{"formula": "orthorhombic CuAl4", "sg": "Ccce", "xc": "vdW-DF", "volume [Å³ per atom]": 18.0}
{"formula": "monoclinic ordered Sn0.4Si0.6", "sg": "C2/m", "xc": "DFT (PBEsol)", "formation energy [eV per atom]": 0.10}
{"formula": "half-Heusler NiMnSb", "sg": "F-43m", "expt.": "volume 17.29 Å³/atom (diffraction)", "xc": "DFT (PBEsol)", "volume [Å³ per atom]": 16.4}
{"formula": "Sr2GaTaO6", "sg": "P4/mbm", "expt.": "Sr2GaTaO6 (I4/m): volume 12.27 Å³/atom (298 K, diffraction)", "xc": "SevenNet-l3i5 (machine-learned potential)", "volume [Å³ per atom]": 12.7}
{"formula": "CdZnS2", "sg": "P-4m2", "xc": "DFT (PBEsol)", "lowest optical phonon at the zone centre (negative if imaginary) [cm⁻¹]": 68.20}
{"formula": "CuI", "case": "ultrathin sheet", "xc": "HSE06 hybrid DFT", "calculated smallest direct gap [eV]": 3.368}
{"formula": "monoclinic InAl5N6", "sg": "Cm", "case": "+1.2% biaxial strain parallel to (100)", "xc": "HSE06@PBE", "calculated smallest direct gap [eV]": 3.880}
{"formula": "InHg3O2", "sg": "Pmma", "xc": "MACE-MPA-0 (machine-learned potential)", "formation energy [eV per atom]": -0.34}
{"formula": "rhombohedral FePO3", "sg": "R3m", "case": "-1% biaxial strain parallel to (0001)", "xc": "PET-OMat-S (machine-learned potential)", "energy relative to the unstrained cell [meV/atom]": 1.910, "mean in-plane stress, positive in tension [GPa]": -2.282}
{"formula": "rhombohedral Bi", "sg": "R-3m", "xc": "PBE+D3(BJ)", "remark": "doubtful: it includes the strain energy of another functional's geometry", "energy relative to the Pm-3m structure [meV/atom]": -35.81}
{"formula": "rhombohedral ordered AlAs0.5P0.5", "sg": "R3m", "xc": "DFT (PBEsol)", "calculated smallest direct gap [eV]": 2.123}
{"formula": "PbSe", "case": "sheet", "xc": "HSE06@PBE", "calculated band gap [eV]": 1.72}
{"formula": "hexagonal WMoS2Se2", "sg": "P-6m2", "case": "-1.5% biaxial strain parallel to (0001)", "expt.": "WMoS2Se2 (alloy, P63/mmc): optical gap 1.74 eV (nanostructure, UV-Vis absorbance)", "xc": "DFT (PBEsol)", "calculated band gap [eV]": 0.77}
{"formula": "cubic Nb6AlSb", "sg": "Pm-3", "xc": "PET-OMAD-S (machine-learned potential)", "volume [Å³ per atom]": 17.6}
{"formula": "rhombohedral AlNbCSi", "sg": "R3m", "xc": "r2SCAN meta-GGA", "volume [Å³ per atom]": 13.2}
{"formula": "Ti2SeS", "sg": "Imm2", "xc": "r2SCAN meta-GGA", "lattice constant a [Å]": 3.345, "lattice constant b [Å]": 6.611, "lattice constant c [Å]": 5.797, "density [g/cm³]": 5.357, "mean distance to the nearest neighbour [Å]": 2.526}